Simulation summary

Mn4Co8ZnIn3 [Pm-3m], -1% biaxial strain in the (110) plane; HSE06; electronic DOS in a window of about ±0.4 eV centered on the Fermi energy: 0.433 states/eV per atom; DOS spin polarization near E<sub>F</sub>: -49.16 %; maximum site-projected spin moment: 3.901 Bohr magnetons
ScNi2Si3 [I4/mmm]; LDA; electronic DOS in a window of about ±0.4 eV centered on the Fermi energy: 0.483 states/eV per atom
As<sub>4</sub>BaCaMg<sub>4</sub> [Cmmm, #65]; AK13; calculated direct band gap: 1.800 eV
Mn4Pt4Ni [I4/mmm]; r²SCAN (remark: not the ground state); net magnetic moment μ: 1.83 μB per atom
GeTi [Cmmm, #65], constrained to the TiSi lattice; MS2; electronic DOS in a window of about ±0.2 eV centered on the Fermi energy: 0.482 states/eV per atom
Ga<sub>5</sub>N<sub>3</sub>Se<sub>3</sub> [Pmm2, #25]; BEEF-vdW; volume: 17.1 A^3/atom
AgCuSe<sub>4</sub>Y<sub>2</sub> [Pm, #6], +1.2% biaxial strain parallel to (001); r²SCAN; distance from Ag to its farthest first-shell neighbor: 2.687 angstrom; ε<sub>zz</sub> (z normal to the (001) plane): -0.967 %
Nb<sub>2</sub>PtSe<sub>6</sub> [C2/m, #12], -0.8% biaxial strain parallel to (010); rev-vdW-DF2; volume: 21.7 A^3/atom
CuZr [Pm-3m]; PET-MAD-S 1.6 (machine-learned potential); total-energy difference E − E_Cm: 52.73 meV atom⁻¹
BaIrLa<sub>2</sub> [R-3m, #166], constrained to the BaLa<sub>2</sub>Co lattice; vdW-DF-cx; electronic DOS in a window of about ±0.2 eV centered on the Fermi energy: 0.963 states/eV per atom; average Fermi velocity: 3.201 10⁵ m/s
Se<sub>3</sub>SiYb<sub>4</sub> [I4/mmm, #139]; PET-OMat-S (machine-learned potential); c<sub>44</sub>: 25.69 GPa; Poisson's ratio (Voigt–Reuss–Hill average): 0.267; polycrystalline longitudinal sound velocity: 3.976 km/s; S-wave velocity of the polycrystalline material: 2.242 km/s; Debye temperature from elastic constants: 261.7 K
zinc indium selenide [R3m, #160], +3% biaxial strain parallel to (0001); vdW-DF2; strain energy E<sub>s</sub>: 12.17 meV atom⁻¹; ⟨σ<sub>∥</sub>⟩ (tension positive): 2.084 GPa
carbon disulfide [Pbcn, #60]; HSE06+D3; volume: 30.3 A^3/atom
As<sub>3</sub>B<sub>4</sub>GaPSb [P1, #1], +2% biaxial strain parallel to (100); SevenNet-l3i5+D3(BJ) (machine-learned potential); volume: 15.5 A^3/atom
anti-La2O3-type magnesium nitride, -3% biaxial strain parallel to (11-20); r²SCAN; directional harmonic mean hole mass ⟨1/m<sub>h</sub>*⟩⁻¹: 0.504 mₑ; strain energy E<sub>s</sub>: 14.36 meV atom⁻¹; ⟨σ<sub>∥</sub>⟩ (tension positive): -6.931 GPa
MnTe<sub>4</sub>TiV [Cm, #8]; PET-OMat-S (machine-learned potential) (remark: not the ground state); bulk modulus: 36 GPa
GaNiPdPt [Pmmm, #47]; MACE-MPA-0 (machine-learned potential); enthalpy of formation: -0.43 eV per atom
BaIn<sub>8</sub>Pd<sub>2</sub>Rh<sub>4</sub>Sr [P2/m, #10]; vdW-DF (remark: doubtful: it includes the strain energy of another functional's geometry); enthalpy of formation: -0.33 eV per atom
Hg2Zn3Se4Te [R3m]; SevenNet-l3i5 (machine-learned potential); enthalpy of formation: -0.44 eV per atom
Sr2CaTi3O9 [Pm]; r²SCANh; calculated bandgap: 3.45 eV
BaCoSn<sub>3</sub> [I4mm, #107]; PBEsol+SOC; calculated bandgap: 0.00 eV
CoMn<sub>3</sub>Sn<sub>2</sub>V<sub>2</sub> [R3m, #160]; HSE12s (remark: doubtful); calculated bandgap: 1.01 eV
AlCuF<sub>6</sub> [R-3, #148]; r²SCAN; maximum site-projected spin moment: 1.205 Bohr magnetons
Au<sub>2</sub>CNPb<sub>4</sub>Rh<sub>2</sub> [I4/mmm, #139]; LDA (remark: doubtful); electronic DOS in a window of about ±0.2 eV centered on the Fermi energy: 0.413 states/eV per atom
ordered PbI<sub>1.5</sub>Br<sub>0.5</sub> [P-3m1, #164]; r²SCAN (remark: doubtful: two programs disagree under PBEsol); effective mass of electrons: 0.58 mₑ
chrysene (C<sub>18</sub>H<sub>12</sub>), P = 0.5 GPa; rVV10; effective mass of electrons: 1.19 mₑ
AlCoMnTa [F-43m, #216], (110) plane strained biaxially by +2.4%, remaining dimensions unchanged; PET-OMat-S+D3(BJ) (machine-learned potential); strain energy E<sub>s</sub>: 22.81 meV atom⁻¹; ⟨σ<sub>∥</sub>⟩ (tension positive): 11.23 GPa
HfNi<sub>3</sub>P<sub>4</sub>PdTi<sub>2</sub> [Pm, #6], -2% biaxial strain parallel to (001); HSE06; calculated bandgap: 0.00 eV
ScAg2Zn [Fm-3m]; PET-MAD-S 1.6 (machine-learned potential); shear modulus (VRH average): 19.85 GPa; VRH Young's modulus: 55.49 GPa; c<sub>11</sub>: 97.83 GPa; c<sub>12</sub>: 86.94 GPa; c<sub>44</sub>: 43.43 GPa; Poisson's ratio (Voigt–Reuss–Hill average): 0.398
Ni<sub>3</sub>Zn [I4/mmm, #139]; MS1 (remark: doubtful: the average over energy may be far from the value at the Fermi level itself, and can even change the other way); electronic DOS in a window of about ±0.2 eV centered on the Fermi energy: 0.594 states/eV per atom
delafossite cuprous aluminate [R-3m, #166], under uniaxial strain of -2% in the [0001] direction; LAK (remark: doubtful); directional harmonic mean hole mass ⟨1/m<sub>h</sub>*⟩⁻¹: 3.479 mₑ; vs lab value: unstrained CuAlO2 (delafossite 3R, R-3m): hole mass 0.6 m_e (single crystal, in the basal plane, 300 K, ARPES)
SiW [P2<sub>1</sub>3, #198]; HSEsol; calculated bandgap: 0.00 eV